Within r2SCAN, the manganese palladium phosphide MnPd₅P (P4/mmm, No. 123) is found to have a maximum atomic magnetic moment μ_max of 4.26 μB, a spontaneous magnetization of 0.52 T, an abs((N_↑ − N_↓)/(N_↑ + N_↓)) at E_F of 36 % and a min(E_non-FM) − E_FM of 17 meV per magnetic atom. In experiments on it, the saturation moment per atom is 0.5714 μB (anti-CeCoIn5-type tetragonal, powder, 2 K, isothermal magnetization).

Within r2SCAN, LiNiO2 (Cc) is found to have a ρ_calc of 4.82 g/cc, a decomposition energy (negative if stable) of 36 meV per atom and an E_coh of 4.50 eV atom⁻¹. When LiNiO2 (layered, R-3m) is measured, the density is 4.8 g/cm³ (theoretical (crystallographic) density).

Within r²SCAN+U, chromium tetrafluoride (I4₁md, No. 109) is found to have a ρ_calc of 3.56 g/cc and a decomposition energy (negative if stable) of 12 meV per atom. Measurements on CrF4 (amorphous) find a density of 2.89 g/cm³.

KTl5S3 (Pnma) was studied in r²SCAN+rVV10, where its atomic volume equals 29.5 Å^3/atom.

Within r²SCAN+U, the barium hafnium molybdenum oxide Ba₂HfMoO₆ (P4/mmm, No. 123) (remark: the magnetic order is undecided) is found to have a net magnetic moment μ of 0.00 μB per atom.

the cesium scandium tin sulfide CsScSn₂S₆ (C2/m, No. 12) was studied in PBE, where its ρ_calc equals 3.19 g/cc, its decomposition energy (negative if stable) equals -28 meV per atom and its E_coh equals 3.93 eV atom⁻¹.

Within HSE06, NbI₃Br (P2₁/c, No. 14) is found to have a calculated bandgap of 1.26 eV.

Within r²SCAN+U, the cobalt gallium fluoride CoGa₂F₉ (C2/m, No. 12) is found to have a maximum atomic magnetic moment μ_max of 3.19 μB, a spontaneous magnetization of 0.00 T and a min(E_non-FM) − E_FM of -8 meV per magnetic atom.